Computed values

In the lab, SnO2 (P42/mnm) shows a static permittivity of 9 (ceramic).
Q: What does HSE06+D3 give for rutile SnO2 [P42/mnm]?
A: The ε(0) is 10.8.

Q: What does HSE give for Nb2AlC MAX phase [P63/mmc]?
A: The heat of formation is -0.66 eV atom⁻¹.

In experiments on MgTi2O5 (Cmcm), the formation enthalpy is -2509.3 kJ/mol (298 K, solution calorimetry).
Task: estimate the r²SCAN result for pseudobrookite-type MgTi2O5.
Answer: heat of formation -3.29 eV atom⁻¹

Experimentally, LiSrAlF6 (P-31c) has an optical gap of 10.4 eV (optical absorption edge).
Task: estimate the r²SCAN result for LiSrAlF6 (LiSAF).
Answer: calculated energy band gap 8.35 eV

Q: What does vdW-DF3-opt2 give for Li2SiO3 [Cmc21]?
A: The calculated energy band gap is 5.26 eV.

Measurements on AgBiP2Se6 (R-3) find a volume of 25.30 Å³/atom (293 K, diffraction).
Q: What does LDA give for AgBiP2Se6 [R-3]?
A: The volume per atom is 23.8 Å³ per atom.

Q: What does LDA give for zircon-type ScPO4 [I41/amd] (remark: the highest of several in any direction)?
A: The ω_LO(q → 0) is 1204 cm-1.

In the lab, MnPtGa (P63/mmc) shows a = 4.331, c = 5.574 Å (300 K, neutron powder diffraction).
Task: estimate the RPBE result for hexagonal MnPtGa [P63/mmc].
Answer: a-axis length 4.384 Å and c-axis lattice parameter 5.623 Å

Experiment gives Tb4GaSbS9 (Aea2) a = 13.53, b = 13.85, c = 14.05 Å (293 K, diffraction, on the paper's own axes).
Q: What does GGA-PBEsol give for Tb4GaSbS9 [Aea2]?
A: The a-axis length is 13.386 Å, the b lattice parameter is 13.654 Å and the c-axis lattice parameter is 13.960 Å.

Experimentally, Zr2Ga (I4/mcm) has a = 6.712, c = 5.443 Å (CuAl2 type).
Q: What does optB88-vdW give for Zr2Ga [I4/mcm]?
A: The a-axis length is 6.694 Å and the c-axis lattice parameter is 5.438 Å.

Q: What does vdW-DF-cx give for galaxite (MnAl2O4)?
A: The volume per atom is 9.9 Å³ per atom.

When CaMoO4 (I41/a) is measured, the bulk modulus is 80.5 GPa (single crystal, 298 K, Reuss value from single-crystal elastic constants).
Task: estimate the r²SCAN+D3 result for powellite (CaMoO4).
Answer: bulk modulus B 88 GPa